DFT results

| compound | space group | functional | cell volume per atom [Å^3/atom] | measured |
|---|---|---|---|---|
| NiAs-type PtSn | P63/mmc | PET-OMAD-S (machine-learned potential) | 20.0 | volume 19.78 Å³/atom (diffraction) |